tetragonal Al2InVBa2S8 (P-42m) was studied in LDA (remark: doubtful: it includes the strain energy of another functional's geometry), where its ΔH_f equals -1.34 eV per atom.
Si3Ge5O16 (P1) was studied in PBEsol+D3(BJ), where its calculated band-gap energy equals 3.88 eV.
Within vdW-DF-cx, orthorhombic Mo4RuNb (Cmmm) is found to have a D(E) averaged from about 0.2 eV below to about 0.2 eV above E_F of 0.913 states/eV per atom.
Within WC, AgCuS (Cmcm) (-2% biaxial strain in the (001) plane) (remark: doubtful: the gap is so narrow that the bands may be crossed or inverted) is found to have a calculated lowest direct bandgap of 0.198 eV. As measured, unstrained AgCuS (room-temperature orthorhombic (beta), Cmc21) has a band gap of 0.9 eV (optical diffuse reflectance).
stannite CdCu2SiTe4 (I-42m) was studied in PBEsol, where its B_0 equals 56 GPa.
orthorhombic ordered SnS0.75Se0.25 (Amm2) (at 1.5 GPa) was studied in r²SCAN+rVV10, where its lattice constant a equals 8.150 Å, its b lattice parameter equals 4.083 Å, its unit cell dimension c equals 11.41 Å, its crystal density equals 5.685 g/cm³, its avg. NN distance r_NN equals 2.605 Å and its shortest Se–neighbor distance in the first coordination shell equals 2.697 Å.
cubic NiIr (Pm-3m) was studied in PBEsol, where its V/N equals 12.2 A^3/atom.
ZrCo5 (F-43m) was studied in EAM (force field), where its V/N equals 12.6 A^3/atom.
tetragonal ULi4O5 (I4/m) was studied in WC, where its calculated lowest direct bandgap equals 2.179 eV.
Within LDA, 2H-YCuO2 (P63/mmc) (+2.4% biaxial strain in the (10-10) plane, other dimensions held) is found to have a conduction-band effective mass of 0.66 m0.
Within rVV10, triclinic C12H36Cl12O6S6Tc3 (P-1) is found to have a V/N of 13.2 A^3/atom.
tetragonal CaSbS2F (P4/nmm) was studied in PET-MAD-S 1.6+D3(BJ) (machine-learned potential), where its V/N equals 20.3 A^3/atom.
gray arsenic (+2.4% biaxial strain in the (0001) plane, other dimensions held) was studied in r²SCAN+D3(BJ), where its avg. NN distance r_NN equals 2.549 Å, its shortest As–neighbor distance in the first coordination shell equals 2.549 Å and its d_max from As to its first coordination shell equals 2.549 Å.
triclinic C6H22Br4N2Sn (P-1) (at 2 GPa) was studied in EV93, where its hole conductivity effective mass (directional harmonic mean) equals 2.603 m0.
SeO3 (P-421c) (at 6 GPa) was studied in TASK, where its conduction-band effective mass equals 0.66 m0.
monoclinic BiCuO2 (P2_1/m) (-1.5% biaxial strain in the (001) plane) was studied in PBE0, where its calculated lowest direct bandgap equals 2.859 eV.
Within MS1, hexagonal Sc5Ge3 (P6_3/mcm) (+2.4% uniaxial strain along [1-100]) is found to have a D(E) averaged from about 0.4 eV below to about 0.4 eV above E_F of 0.585 states/eV per atom.
hexagonal palladium(II) selenide (P6_3/mmc) was studied in vdW-DF3-opt2, where its D(E) averaged from about 0.2 eV below to about 0.2 eV above E_F equals 0.493 states/eV per atom and its ΔE relative to R-3m equals -54.18 meV/atom.
tetragonal Mn5Si2Al (I4/mmm) (on the lattice of Mn5Ga2Al) was studied in v2-sregTM, where its calculated band-gap energy equals 0.00 eV.
Within r²SCAN+rVV10, SnTiSe4 (C2/m) is found to have a mean distance between the tin site and the 6 closest atoms of 2.699 Å.
Within PBEsol, tetragonal Lu4SbSe3 (I4/mmm) (remark: without LO-TO splitting) is found to have a highest Γ-point phonon frequency of 208 cm⁻¹.
demicheleite-(Br) (bismuth sulfobromide) (Pnma) was studied in GLLB-SC, where its calculated lowest direct bandgap equals 3.517 eV. In the lab, BiSBr (Pnma) shows a smallest direct gap of 2.03 eV (film, photothermal deflection spectroscopy).
orthorhombic TiCu2BaS4 (I222) was studied in r2SCAN, where its V/N equals 23.1 A^3/atom.
Within vdW-DF-C09, tetragonal CrTi8 (I4/mmm) is found to have a D(E) averaged from about 0.2 eV below to about 0.2 eV above E_F of 1.864 states/eV per atom.
Within PBEsol, tetragonal CrCu2GeSe4 (I-42m) (+3% biaxial strain in the (001) plane) is found to have a lattice constant a of 5.819 Å, a unit cell dimension c of 10.34 Å, a crystal density of 5.385 g/cm³, an avg. NN distance r_NN of 2.415 Å, a shortest Se–neighbor distance in the first coordination shell of 2.401 Å and a d_max from Se to its first coordination shell of 2.490 Å.
Within HISS, triclinic ordered AgSn0.5Ge0.5SiP3 (P1) (P1 order with 57% unlike pairs) is found to have a calculated band-gap energy of 0.70 eV.
rhombohedral Ni4Co3 (R3) (+3% shear strain between [1-100] and [0001]) was studied in OFR2, where its magnetic moment equals 1.08 μ_B/atom.
Within rev-vdW-DF2, cubic boron monoselenide (Fm-3m) is found to have a V/N of 13.1 A^3/atom.
Within r2SCAN, hexagonal MoMgN2 (P6_3/mmc) is found to have a calculated band-gap energy of 0.85 eV.
Within WC, tetragonal GaCuNi2 (P4/mmm) (on the lattice of Ni2CuSn) (remark: doubtful) is found to have an average Fermi velocity of 2.952 10⁵ m/s.
Within r2SCAN, orthorhombic Sn2Cu2AuNi3 (Amm2) is found to have a V/N of 14.1 A^3/atom.
Within HSE06, trigonal ordered Zn0.5Mg0.5S0.25Se0.75 (P3m1) is found to have a V/N of 23.8 A^3/atom.